Computed values

| Formula | Space group | System | Functional | Remark | Mean atomic volume [Å3/atom] | observed |
|---|---|---|---|---|---|---|
| delafossite CuInO2 | R-3m, No. 166 | - | AM05 | - | 14 | volume 13.60 Å³/atom (diffraction) |
| monoclinic YSbO4 | P21/c, No. 14 | - | r²SCAN+D3(BJ) | - | 13 | - |
| rhombohedral PbCrF6 | R-3, No. 148 | - | PBEsol | doubtful | 15 | - |
| monoclinic V3Zn6Al2Ga | C2/m, No. 12 | under 8 GPa | PET-OMAD-S (machine-learned potential) | - | 13 | - |
| tetragonal CoNi2Ga | P4/mmm, No. 123 | - | HSE06 | doubtful | 12 | - |
| tetragonal NbPtSi | P4/nmm, No. 129 | - | r²SCAN | - | 16 | NbPtSi (Pnma): volume 15.00 Å³/atom (diffraction) |
| Cu3Au-type MnNi3 | - | uniaxial [110] strain of -1% | MEAM (force field) | - | 11 | unstrained MnNi3 (Pm-3m): volume 11.60 Å³/atom (diffraction) |
| hexagonal TaNiGe | P63mc, No. 186 | - | LDA | - | 14 | - |
| Sc2O3 | C2/m | - | r²SCAN | - | 12 | Sc2O3 (Ia-3): volume 11.89 Å³/atom (296 K, diffraction) |
| tetragonal BSi2As | I-42d, No. 122 | under 4.5 GPa | r²SCAN+D4 | - | 16 | - |
| Y4Zr2C5N | Cm | - | BEEF-vdW | - | 15 | - |
| rhombohedral MgZrN2 | R-3m, No. 166 | - | r²SCAN | - | 11 | - |
| BaVN3 | Cmcm | at 16 GPa | PBEsol | - | 13 | - |
| rocksalt HfN | - | (111) biaxial strain, ε = +2% | MS-PBEl | - | 12 | unstrained HfN (Fm-3m): volume 11.53 Å³/atom (diffraction) |
| cubic Sr2Sn | Fm-3m, No. 225 | - | PBEsol | - | 41 | Sr2Sn (Pnma): volume 37.95 Å³/atom (diffraction) |
| orthorhombic ordered RhSn1.5Si0.5 | Fmm2, No. 42 | - | BEEF-vdW | - | 19 | - |
| monoclinic ordered CdS0.25Te0.75 | Cm, No. 8 | - | PET-OMat-S (machine-learned potential) | - | 34 | - |
| tetragonal TiNbMoAl | P4mm, No. 99 | - | AM05 | - | 16 | - |
| full-Heusler TiRu2Ge | - | - | rev-vdW-DF2 | - | 14 | - |
| HfMoTi2Si4 | Pm | - | r²SCAN+SOC | - | 15 | - |
| WC-type NbN | P-6m2 | -1% biaxial strain in the (10-10) plane | PBEsol | - | 11 | unstrained NbN (P-6m2): volume 10.44 Å³/atom (diffraction) |
| monoclinic K2GeBr4 | C2/m, No. 12 | - | PET-MAD-S 1.6 (machine-learned potential) | - | 32 | - |
| tetragonal AuAg2Zn | P4/mmm, No. 123 | - | r²SCAN | - | 17 | - |
| orthorhombic Rb2NaAgTiSe4 | C222, No. 21 | - | PBEsol | - | 30 | - |
| Sn2CdS2Se | P3m1 | - | PET-MAD-S 1.6 (machine-learned potential) | - | 24 | - |
| triclinic ordered Mg0.25Zn0.75GeAs2 | P1, No. 1 | - | HSE06 | - | 23 | - |
| MoSi2-type Ti2Pd | I4/mmm | -1.5% uniaxial strain along [100] | r²SCAN | - | 16 | unstrained Ti2Pd (I4/mmm): volume 16.00 Å³/atom (diffraction) |
| tetragonal Ag2NaAsSe4 | I-4, No. 82 | - | HSE06 | - | 28 | - |
| hexagonal ordered Mo0.75W0.25N | P-6m2, No. 187 | uniaxial [11-20] strain of -0.8% | HSE06 | - | 10 | - |
| tetragonal NiCoS2 | P-4m2, No. 115 | uniaxial [100] strain of +0.5% | r²SCAN+rVV10 | - | 16 | - |
| orthorhombic CrCu3Te2Se2 | Cmm2, No. 35 | - | HSE06 | - | 25 | - |
| Ti2TaW5 | C2/m | +4.5% biaxial strain in the (001) plane | PBEsol | - | 17 | - |